Task: estimate the hybrid DFT (HSE06) result for HfV₆Sn₆ (P6/mmm, No. 191) (remark: doubtful: it includes the strain energy of another functional's geometry).
Answer: enthalpy of formation -0.27 eV atom⁻¹

Task: estimate the DFT (r2SCAN) result for a (110)-oriented Ba₃Pd₂Zn₄ surface (C2/m, No. 12) (8.3-Å-thick slab).
Answer: mean nearest-neighbour distance 2.734 Å, film thickness measured between the outermost atomic centers 6.993 Å and shortest interatomic contact 2.462 Å

Measurements on bulk PtCu3 (disordered fcc (A1), Fm-3m) find a band gap of 0 eV (metallic, no gap).
Q: What does DFT (LDA) give for a (0001)-oriented PtCu₃ surface (P6₃/mmc, No. 194) (6.3-Å-thick slab)?
A: The calculated band-gap energy is 0.00 eV.

Task: estimate the DFT (PBEsol) result for a (101̄0)-oriented Fe₆SiGe₂ surface (P6̄2m, No. 189) (22.3-Å-thick slab).
Answer: mean density of states in a window of roughly ±0.2 eV centred on E_F 0.714 states/eV per atom, spin polarisation in the vicinity of the Fermi level -55.64 % and highest spin magnetic moment among all atomic sites 2.500 Bohr magnetons

Task: estimate the MACE-MPA-0 (machine-learned potential) result for Ba₂Cd₂SeS₃O₁₆ (P1, No. 1).
Answer: G_VRH 22.12 GPa, VRH Young's modulus 56.69 GPa, highest Γ-point phonon frequency of the simulation cell 1075 cm⁻¹, formation energy referenced to the R3̄ phases of BaCdS₂O₈ and BaCdSe₂O₈ 1.500 meV/atom, isotropic Poisson ratio (VRH) 0.281 and isotropic aggregate V_P 4.054 km s⁻¹

Q: What does PBEsol+D3 give for a (010) thin film of Ga₂PAs (t_film ≈ 14 Å, surface ∥ parent {11-20}_hex, Sb replacing the outermost As)?
A: The E_vac − E_CBM is 4.10 eV.

Task: estimate the DFT (r2SCAN) result for a (112̄0)-oriented Au₅CuSn₆ surface (P3̄1m, No. 162) (3.7-Å-thick slab).
Answer: vacuum work function 4.45 eV

Q: What does v2-sregTM give for ZnGa₂PoTe₃ (Cm, No. 8)?
A: The calculated band-gap energy is 0.53 eV.

Q: What does DFT (LDA) give for a neutral missing selenium atom (site 3 of 5) in Cd₅HgSe₅Te (Cm, No. 8) (calculated in a cell of 36 atoms)?
A: The calculated largest E_g near the Fermi energy is 0.698 eV and the calculated electronic gap between occupied and empty levels is 0.698 eV.

Q: What does optB88-vdW give for InGaSTe (R3m, No. 160) (remark: doubtful: it includes the strain energy of another functional's geometry)?
A: The enthalpy of formation is -0.47 eV atom⁻¹.

Q: What does r2SCAN+SOC give for Ta₂Mo₂Se₇Te (Pm, No. 6)?
A: The mean density of states in a window of roughly ±0.4 eV centred on E_F is 0.521 states/eV per atom.

Task: estimate the vdW-DF-cx result for a neutral H interstitial in Cd5ZnS5Te (Cm) (36-atom cell).
Answer: calculated largest E_g near the Fermi energy 0.408 eV and calculated electronic gap between occupied and empty levels 0.000 eV

Q: What does DFT (r2SCAN) give for a neutral missing scandium atom (site 7 of 7) in Sc₁₄HfTi (Amm2, No. 38) (calculated in a cell of 32 atoms)?
A: The average outward displacement of the defect's nearest neighbors is 0.004 Å and the maximum atomic displacement in the host lattice is 0.206 Å.

Q: What does MEAM (force field) give for CrMnFeNi₅ (Immm, No. 71)?
A: The bulk modulus B_0 is 179 GPa.

Task: estimate the hybrid DFT (HSE06) result for a neutral gold interstitial in La₂AuGe (P4/mmm, No. 123) (32-atom supercell, referenced to the pure elements) (remark: doubtful: it includes the strain energy of another functional's geometry).
Answer: defect formation energy 0.63 eV

In experiments on ZnS (16-layer polytype, P63mc), the volume is 19.78 Å³/atom (diffraction).
Q: What does DFT (PBEsol) give for ZnS (Cm, No. 8)?
A: The average volume per atom is 19.2 Å^3/atom.

Q: What does DFT (r2SCAN) give for wurtz-stannite Ag₂CdGeS₄?
A: The enthalpy of formation is -0.45 eV atom⁻¹.

Task: estimate the DFT (PBEsol) result for ScZrIn (I4mm).
Answer: enthalpy of formation -0.32 eV atom⁻¹

Task: estimate the MS0 result for a neutral missing nickel atom (site 1 of 3) in CoPtNi₃Al₃ (Pm, No. 6) (calculated in a cell of 24 atoms).
Answer: mean density of states in a window of roughly ±0.4 eV centred on E_F 0.568 states/eV per atom

Task: estimate the DFT (PBEsol) result for germanium on the indium site in InGaAl₂N₄ (P4̄2c, No. 112) (on 1 of 4 sublattice sites).
Answer: ΔE_sub 0.87 eV

Q: What does GAM give for a neutral Hf-on-Ti antisite in Hf2Ti3Rh (R-3m) (24-atom cell)?
A: The mean density of states in a window of roughly ±0.4 eV centred on E_F is 1.285 states/eV per atom.

Task: estimate the TASK result for a (010)-oriented HgTl₂SnI₄ surface (C2/m, No. 12) (11.6-Å-thick slab).
Answer: E_vac − E_CBM 2.81 eV

Q: What does DFT (PBEsol) give for In substituting for Ti in Ti2Ag (I4/mmm) (1 in 18)?
A: The ΔE_sub is -0.05 eV.

Q: What does DFT (PBEsol) give for a neutral Au vacancy (next to 4 Ag and 8 Au) in Au3Ag2 (I4/mmm) (25-atom cell)?
A: The mean density of states in a window of roughly ±0.4 eV centred on E_F is 0.253 states/eV per atom.

Task: estimate the DFT (LDA) result for a (0001)-oriented NiSe surface (P6₃/m, No. 176) (5.6-Å-thick slab).
Answer: vacuum work function 5.10 eV

Task: estimate the MACE-MPA-0 (machine-learned potential) result for WCo₈ (I4/mmm, No. 139) (remark: without LO-TO splitting).
Answer: maximum zone-center phonon frequency (no LO-TO splitting) 242 cm⁻¹

Task: estimate the MACE-MPA-0 (machine-learned potential) result for a neutral O interstitial in La6PtSe5 (C2/m) (36-atom cell, from the pure elements).
Answer: defect formation energy -4.22 eV

Q: What does DFT (PBEsol) give for a (010)-oriented Ba₂Sr₂Ca₃ surface (P1̄, No. 2) (17.0-Å-thick slab)?
A: The mean density of states in a window of roughly ±0.2 eV centred on E_F is 1.423 states/eV per atom.

Task: estimate the LDA (VWN) result for a (0001)-oriented AuAg surface (P3̄m1, No. 164) (9.5-Å-thick slab).
Answer: mean density of states in a window of roughly ±0.2 eV centred on E_F 0.286 states/eV per atom

Task: estimate the DFT (r2SCAN) result for Cd₃Hg₂SeTe₄ (R3m, No. 160) (remark: doubtful: the gap is so narrow that the bands may be inverted).
Answer: harmonic average of the effective mass of holes over crystal directions 0.067 m0

Q: What does hybrid DFT (HSE06) give for AgAl₃As₂Se₂ (P4̄m2, No. 115)?
A: The calculated largest E_g near the Fermi energy is 2.067 eV and the calculated electronic gap between occupied and empty levels is 2.067 eV.

Task: estimate the r2SCAN+D3(BJ)-ATM+SOC result for the (010) surface of Ta2Au (Fmmm) (10.6 Å film).
Answer: calculated band-gap energy 0.00 eV